Simulation summary

When ordered PbS<sub>0.5</sub>Se<sub>0.5</sub> [#166] is calculated with LDA, the formation energy is -0.6 eV atom⁻¹.
We ran PBE+D3(BJ) on As [Cmce] and found that its D(E) averaged from about 0.4 eV below to about 0.4 eV above E<sub>F</sub> is 0.117 states/eV per atom.
Measurements on HfO2 (phase not stated) find a band gap of 5.65 eV (300 K). When HfO<sub>2</sub> [#61] is calculated with PBEsol0, the calculated band gap is 6.7 eV.
When TaNb<sub>2</sub>VO<sub>8</sub> [#10] (+2% uniaxial deformation along [100]) is calculated with MACE-MPA-0 (machine-learned potential), the strain energy per atom is 1.516 meV/atom and the σ<sub>uniaxial</sub> (tensile > 0) is 2.040 GPa.
When BeMg3Hg3S7 [R3m] is calculated with LDA, the direction-averaged hole mass m<sub>h</sub> (harmonic mean) is 0.310 m_e.
When ordered PbZr<sub>0.5</sub>Ti<sub>0.5</sub>O<sub>3</sub> [#160] (biaxial ε<sub>∥</sub> = -0.5%, (0001) plane) is calculated with r2SCAN, the unit-cell parameter a is 5.706 Å, the unit-cell parameter c is 14.30 Å, the mass per unit volume is 8.026 g cm⁻³, the mean nearest-neighbour distance is 2.051 Å, the distance from titanium to the closest atom in its first coordination shell is 1.887 Å and the maximum first-shell bond length around titanium is 2.078 Å.
When InAlN2 [R3m] is calculated with LAK, the volume per atom is 13 Å³/atom.
When Ga4SeS3 [P3m1] (+3.6% biaxial strain in the (0001) plane) is calculated with PBE+D3(BJ), the direction-averaged hole mass m<sub>h</sub> (harmonic mean) is 0.240 m_e and the average of the two in-plane principal stresses (tension taken as positive) is 3.938 GPa.
We ran LDA on half-Heusler NiScSb (remark: doubtful: the gap is so narrow that the bands may be inverted) and found that its direction-averaged hole mass m<sub>h</sub> (harmonic mean) is 0.369 m_e.
Experimentally, TlI (Cmcm) has a formation enthalpy of -29.6 kcal/mol (single crystal, 298 K). When TlI [Cmcm] is calculated with r2SCAN (remark: doubtful: it includes the strain energy of another functional's geometry), the formation energy is -0.9 eV atom⁻¹.
When CoLiF<sub>4</sub> [#14] (under uniaxial strain of +2% in the [010] direction, other dimensions fixed) is calculated with SevenNet-l3i5 (machine-learned potential), the strain energy per atom is 0.704 meV/atom and the σ<sub>uniaxial</sub> (tensile > 0) is 1.012 GPa.
In experiments on MnTe (P63/mmc), the ordered moment is 4.62 μB (for Mn, at 2 K, by neutron diffraction, on a single crystal). When MnTe [#194] (-1% uniaxial deformation along [11-20]) is calculated with HSEsol (remark: not the ground state), the max. atomic spin moment m<sub>s</sub> is 4.265 Bohr magnetons.